At the r2SCAN level, Pt2RhO6 [Pnnm] (remark: the magnetic order is undecided) shows a net magnetization of 0.1 μB per atom.
According to PBE, NaAg2AlF6 [Fm-3m] has a theoretical E$_{g}$^dir of 2.62 eV.
At the PBEsol+DMFT at 600 K with a fixed double counting, paramagnetic level, Cr4FeGaSi2 [I4/mcm] (double counting: fixed, kelvin: 600) shows a DMFT-calculated electronic gap of the paramagnet of 0.0 eV, an effective mass enhancement from dynamical mean-field theory of 2.4, a coefficient of the T-linear electronic heat capacity per formula unit in DMFT of 105.3 mJ/(mol K²), a maximum persistent local magnetic moment along one axis in the paramagnetic state (DMFT) of 1.3 μ_B and a largest DMFT instantaneous on-site magnetic moment (z component) of 2.26 μ_B.
At the r2SCAN level, SrMo2O7 [Cmme] shows a rigidity modulus of 15.3 GPa and a modulus of elasticity in tension of 37 GPa.
According to LDA, cubic Ru$_{2}$CrSi [Fm$\bar{3}$m, No. 225] has an atomic volume of 12 A^3/atom.
At the HSE06 level, monoclinic barium calcium carbonate [C2, No. 5] shows a theoretical E$_{g}$^dir of 6.81 eV.
According to r2SCAN+rVV10, trigonal CaLa$_{3}$CI$_{3}$ [P$\bar{3}$1m, No. 162] has a net magnetization of 0.0 μB per atom.
According to r2SCAN, TlMnF3 [Pm-3m] has a ρ$_{calc}$ of 6.94 g/cm³, an energy above the convex hull of competing phases of -25 meV/atom and a cohesive energy E$_{c}$ of 4.13 eV per atom. Experimentally, it has a density of 6.79 g/cm³ (cubic perovskite).
At the HSE06 level, trigonal MnCuSeAt [P3m1, No. 156] shows a theoretical E$_{g}$^dir of 2.42 eV.
At the PBE level, monoclinic LiAg$_{3}$Ir$_{2}$O$_{6}$ [C2/m, No. 12] shows a ρ$_{calc}$ of 8.60 g/cm³, an energy above the convex hull of competing phases of 14 meV/atom, a cohesive energy E$_{c}$ of 4.22 eV per atom and an electronic density of states at the Fermi level N(E$_{F}$) of 0.31 per eV per atom.
According to r2SCAN+rVV10 with independent particles and HSE06's gap, cubic K$_{2}$LiTlCl$_{6}$ [Fm$\bar{3}$m, No. 225] (gap: HSE06, wavelength: 589, thickness: 500) has an ion-clamped dielectric constant within the independent-particle approximation (IPA) of 3.17.
At the r2SCAN+rVV10 level, tetragonal HfTa$_{3}$Te$_{2}$ [P4mm, No. 99] shows a formation energy from the elements of -0.4 eV per atom.
According to r2SCAN, tetragonal Sr$_{3}$MnFe$_{2}$O$_{8}$ [P4/mmm, No. 123] has a maximum on-site magnetic moment of 3.52 μ_B, a magnetization of 0.00 T, an absolute value of the spin polarization at E$_{F}$ of 0.0 % and an energy of the lowest non-ferromagnetic order relative to the ferromagnetic state of -130.3 meV per magnetic atom.
According to HSEsol, cubic KZnP [P2$_{1}$3, No. 198] has an atomic volume of 24 A^3/atom. Experiment gives KZnP (P63/mmc) a volume of 24.48 Å³/atom (diffraction).
At the PBE level, orthorhombic ScNiGe [Pnma, No. 62] shows a ρ$_{calc}$ of 6.21 g/cm³, an energy above the convex hull of competing phases of -61 meV/atom, a cohesive energy E$_{c}$ of 5.02 eV per atom and an electronic density of states at the Fermi level N(E$_{F}$) of 0.48 per eV per atom.
At the r2SCAN level, tetragonal Hf$_{3}$Mn$_{2}$ [I4/mmm, No. 139] shows a formation energy from the elements of 0.0 eV per atom.
According to HSEsol, CsGeI2Cl [Cm] has a theoretical E$_{g}$ of 1.4 eV.
According to r2SCAN, NaLiIn [I-4] has an atomic volume of 26 A^3/atom.
At the PBE level, orthorhombic Li$_{3}$CuS$_{2}$ [Ibam, No. 72] shows a net magnetization of 0.0 μB per atom.
At the r2SCAN level, tetragonal CaPdH$_{2}$ [P4/mmm, No. 123] shows a ρ$_{calc}$ of 5.14 g/cm³, an energy above the convex hull of competing phases of 13 meV/atom, a cohesive energy E$_{c}$ of 3.32 eV per atom and an electronic density of states at the Fermi level N(E$_{F}$) of 0.25 per eV per atom.
According to r2SCAN, MoFeCa₂O₆ [P2₁/c] has an atomic volume of 11 A^3/atom. Experimentally, MoFeCa2O6 (P21/c) has a volume of 11.52 Å³/atom (diffraction).
At the PBE level, orthorhombic Cr$_{2}$PtAu [Pmmm, No. 47] shows an atomic volume of 15 A^3/atom.
At the r2SCAN+rVV10 level, trigonal MnCrNbO$_{6}$ [P312, No. 149] shows an atomic volume of 10 A^3/atom.
At the HSE06 level, In2Te3 [Cc] shows a theoretical E$_{g}$^dir of 1.21 eV. Measurements on In2Te3 (F-43m) find a smallest direct gap of 1.14 eV (298 K).